DFT-HSE06 gives ordered InP$_{0.5}$As$_{0.5}$ in P3m1, no. 156 (P3m1 order with 33% unlike pairs) (remark: doubtful: it includes the strain energy of another functional's geometry) a relative energy taking the P3m1 atomic ordering with 17% unlike-species pairs as zero of 0.127 meV per atom.

DFT-PBEsol gives CoCu2Ni in P3m1 a density ρ of 9.355 g/cm3, a mean NN distance of 2.446 angstrom, an a-axis lattice constant of 2.476 angstrom, a length of lattice vector c of 8.182 angstrom and an average nearest-neighbor distance at the 12-coordinate Cu site of 2.501 angstrom.

DFT-r2SCAN predicts that Zn2SSe in P3m1 has an a-axis lattice constant of 3.903 angstrom, a length of lattice vector c of 6.409 angstrom, a density ρ of 4.749 g/cm3, a mean NN distance of 2.364 angstrom, a smallest first-neighbour distance of zinc of 2.333 angstrom and a distance from Zn to its farthest first-shell neighbor of 2.456 angstrom.

DFT-PBEsol gives NbW intermetallic in Cmmm, no. 65 (-0.75% uniaxial strain along [010]) an a-axis lattice constant of 3.209 angstrom, a b-axis lattice constant of 4.482 angstrom, a length of lattice vector c of 4.560 angstrom, a density ρ of 14.02 g/cm3, a mean NN distance of 2.756 angstrom and a smallest first-neighbour distance of tungsten of 2.756 angstrom.

DFT-PBEsol predicts that ordered In$_{0.25}$Al$_{0.75}$N in P3m1, no. 156 (-1.2% uniaxial strain along [0001]) (remark: without LO-TO splitting) has a highest Γ-point phonon frequency of 814 cm⁻¹.

DFT-PBEsol gives Ti$_{2}$VTa$_{2}$C$_{5}$ (titanium vanadium tantalum carbide) in R$\bar{3}$m, no. 166 (+1.5% biaxial strain in the (0001) plane) (remark: doubtful: the k-mesh, or the interpolation on it, may be too coarse) a density of electronic states g(E) within roughly 0.2 eV on either side of the Fermi level of 0.365 states/eV per atom.

MACE-MPA-0 (machine-learned potential) gives SrCaO2 in Pnma a frequency of the lowest Γ-point optical mode (negative values denote imaginary frequencies) of 44.48 cm⁻¹.

DFT-PBE gives VSnTe4 in P2/m (on the lattice of VPtTe4) (remark: doubtful: the run may have ended in a false, metastable or unconverged electronic or spin state) a density of electronic states g(E) within roughly 0.2 eV on either side of the Fermi level of 0.703 states/eV per atom and a maximum spin magnetic moment on a single atom of 0.000 μ_B.

DFT-PBEsol gives GeSi3 in P-4m2 (+3.6% biaxial strain in the (100) plane, other dimensions held) a frequency of the lowest Γ-point optical mode (negative values denote imaginary frequencies) of 127.9 cm⁻¹.

PET-MAD-S 1.6+D3(BJ) (machine-learned potential) predicts that ordered In$_{0.25}$Ga$_{0.75}$Te in P3m1, no. 156 has a cell volume per atom of 31 Å3/atom.

DFT-PBE predicts that a 2D form of Br1 Hf1 N1 (remark: without LO-TO splitting) has a highest Γ-point phonon frequency of 664 cm⁻¹.

DFT-PBE predicts that Li2TaSbO6 in P4/m has a second-order elastic constant C$_{33}$ of 445.5 GPa, a second-order elastic constant C$_{44}$ of 71.04 GPa, a ν$_{H}$ of 0.233, a polycrystalline longitudinal sound velocity of 6.908 km/s, a polycrystalline transverse sound velocity of 4.078 km/s and a Θ$_{D}$ (elastic) of 595.3 K.

DFT (LDA) gives Ge-IV a frequency of the lowest Γ-point optical mode (negative values denote imaginary frequencies) of 81.34 cm⁻¹.

PBE+U gives GdRu$_{2}$Fe$_{2}$Ge$_{2}$ (gadolinium ruthenium iron germanide) in Pnnm, no. 58 a formation energy of -0.3 eV/atom.

DFT-PBEsol gives InVO4 in I41/a a m$_{e}$* of 1.11 m0.

Experimentally, CuInO2 (R-3m) has a volume of 13.60 Å³/atom (diffraction). DFT (LDA) gives CuInO$_{2}$ (copper indium oxide) in P4mm, no. 99 a cell volume per atom of 11 Å3/atom.

DFT-PBE predicts that CsSnClIBr in P4/mmm (-2.4% uniaxial strain along [100]) has a reciprocal of the direction-averaged inverse hole effective mass of 0.050 m0 and a stress along the uniaxial loading direction (positive for tension) of -0.990 GPa.

PBE+D4 predicts that ordered Mg$_{0.75}$Zn$_{0.25}$O in P3m1, no. 156 has a calculated lowest direct bandgap of 2.233 eV.

SCAN predicts that Fe3WSb4 in P2/m has a net magnetization of 0.5 Bohr magnetons per atom.

DFT-r2SCAN gives cubic Rb$_{2}$AgSbCl$_{6}$ (+2.4% biaxial strain in the (111) plane) a cell volume per atom of 30 Å3/atom.

In the lab, ScN (Fm-3m) shows a Debye temperature of 721 K. AM05 gives rock-salt ScN a ν$_{H}$ of 0.190, a polycrystalline longitudinal sound velocity of 9.936 km/s, a polycrystalline transverse sound velocity of 6.145 km/s and a Θ$_{D}$ (elastic) of 902.2 K.

DFT-PBE gives PbSnBi$_{2}$ intermetallic in P3m1, no. 156 (+1.5% biaxial strain in the (0001) plane) a calculated band gap E$_{g}$ of 0.0 eV.

DFT (LDA) gives ZrI$_{4}$ (zirconium iodide) in P2/c, no. 13 (+2.4% uniaxial strain along [100]) an E(ε) − E(0) of 0.983 meV per atom and a stress along the uniaxial loading direction (positive for tension) of 0.328 GPa.

DFT-PBE gives BaCaMg$_{4}$P$_{4}$ (barium calcium magnesium phosphide) in P2/m, no. 10 (+2% biaxial strain in the (100) plane) a calculated lowest direct bandgap of 1.245 eV.

PET-OMAD-S (machine-learned potential) predicts that Ge2SiN4 in I-42d (-0.75% biaxial strain in the (100) plane) has an E(ε) − E(0) of 1.115 meV per atom and a direction-averaged in-plane stress σ$_{ip}$ (positive for tension) of -2.135 GPa.

DFT-PBEsol gives TaMoRu2Co2 in Imm2 a cell volume per atom of 13 Å3/atom.

MS2 gives a 2D form of Ge1 S1 (+1% biaxial strain in its plane) an E(ε) − E(0) of 0.911 meV per atom and an average in-plane stress σ$_{2D}$ (+ tensile, − compressive) of 0.491 N/m.

DFT-PBEsol gives Li$_{8}$WO$_{6}$ (lithium tungsten oxide) in R$\bar{3}$, no. 148 (+3% biaxial strain in the (0001) plane) an E(ε) − E(0) of 8.892 meV per atom and a direction-averaged in-plane stress σ$_{ip}$ (positive for tension) of 5.507 GPa.

DFT (LDA) predicts that rock-salt SiC (remark: doubtful: it includes the strain energy of another functional's geometry) has a relative energy E$_{rel}$ (reference: P3m1 structure) of -36.16 meV per atom.

EAM (force field) gives Pt$_{3}$Ni$_{3}$Al$_{2}$ intermetallic in Pmmm, no. 47 (+2.4% biaxial strain in the (001) plane) a cell volume per atom of 14 Å3/atom.

DFT-PBEsol predicts that HfWTi$_{3}$C$_{5}$ (hafnium tungsten titanium carbide) in R3m, no. 160 (-1% biaxial strain in the (0001) plane) has a density of electronic states g(E) within roughly 0.2 eV on either side of the Fermi level of 0.218 states/eV per atom, an E(ε) − E(0) of 3.947 meV per atom and a direction-averaged in-plane stress σ$_{ip}$ (positive for tension) of -6.180 GPa.

revPBE gives a sheet of ZrVP2Cl2 (on the lattice of ZrVAs2Cl2) a density of electronic states g(E) within roughly 0.2 eV on either side of the Fermi level of 0.555 states/eV per atom, a spin polarization near the Fermi level of 84.03 % and a maximum spin magnetic moment on a single atom of 0.865 μ_B.